Computed values

formula	symmetry	case	measured	theory	remark	calculated minimum direct band gap [eV]
Pb3Tl2O5F2	I4/mmm	on the lattice of Pb3In2O5F2	-	PBEsol	-	1.274
SnTi3Se8	P-4	-	-	r²SCANh	-	1.768
KBiHf2O6	Pmm2	-	-	HSE06@PBE	-	4.975
In3AlN4	P3m1	-	-	GW (G0W0@PBE)	-	0.716
zircon (ZrSiO4)	-	+3% biaxial (100) strain at constant perpendicular cell length	-	HSE06@PBE	-	6.708
B20 iron monosilicide	-	-	smallest direct gap = 0.07 eV (cubic FeSi (B20), single crystal, 7 K, spectroscopic ellipsometry)	GW (G0W0@PBEsol)	-	0.267
Al2TeSe	R3m	-	-	B3LYP	-	2.588
SnGeO4	P2/c	(001)-plane biaxial strain: -2%	-	HSE06@PBE	-	3.110
BaAlGaO3H2	P-62c	-	-	PBEsol	-	2.748
PbZn4S5	I-4m2	-	-	r2SCAN	-	2.001
CdPO3	R3	-1.2% uniaxial strain parallel to [0001]	-	PBE0@PBE	-	3.351
Au6CdZrSe6	R3	at 6 GPa	-	HSEsol	-	0.467
ZrSi2O6	C2	-	-	r²SCANh	-	6.921
In2GaP2As	Imm2	-	-	PBEsol	-	0.495
Si2N2O	Cmc21	-2% uniaxial strain along [100]	-	SCAN	-	5.509
R-diniobium pentoxide	-	-	Nb2O5 (orthorhombic T-phase, Pbam): band gap = 3.42 eV (powder, UV-vis spectroscopy)	PBE0@PBE	-	5.586
lanthanum lutetium oxide	P3m1	(0001)-plane biaxial strain: +2.4%	unstrained LaLuO3 (perovskite, Pnma): optical gap = 5.6 eV	GW (G0W0@PBE)	doubtful: the result may have an error that comes from the set-up or the analysis	5.291
ScGa2In3N6	C2/m	-	-	PBE0	-	3.312
PbZnSeTe	P3m1	-	-	HSE06	-	2.138
chalcopyrite magnesium silicon arsenide	I-42d	-	band gap = 1.83 eV	HSE06@PBE	-	1.749
In5AlP2As4	Pm	(001)-plane biaxial strain: -2.4%	-	PBE0	-	1.561
Cs2YAgCl6	Fm-3m	-	-	PBE	-	4.132
trigonal tellurium	P3_121	-	band gap = 0.34 eV (300 K)	r²SCAN+SOC	-	0.164
HfSi4C5	P3m1	-	-	GFN1-xTB (tight binding)	-	1.385
Al2InN3	P-3m1	(0001)-plane biaxial strain: +1%	-	PBE	-	2.531
TiSn3S3Se5	Pm	-	-	HSE06	doubtful: the gap is so narrow that the bands may be crossed or inverted	0.656
MgZnO2	P3m1	(0001)-plane biaxial strain: +0.8%	MgZnO2 (alloy, P63mc): band gap = 4.5 eV (film)	HSE06@PBE	-	3.298
Ge6Sn2Se7Te	Pm	-	-	HSE06	doubtful: the gap is so narrow that the bands may be crossed or inverted	0.161
boron nitride	P-6m2	[1-100], [0001] shear strain component = +2.25%	BN (hexagonal (layered), P63/mmc): smallest direct gap = 6.42 eV (film, 300 K, photocurrent excitation spectroscopy)	GW (G0W0@PBEsol)	-	6.109
TiSiO4	F-43m	on the lattice of HfSiO4	-	PBE0	-	5.840
RuFeTe2Se2	P2/m	+1.5% biaxial strain in the (100) plane	-	r2SCAN	doubtful	0.649
Ga2S3	R-3	-	Ga2S3 (Cc): band gap = 3.2 eV	r2SCAN	-	1.164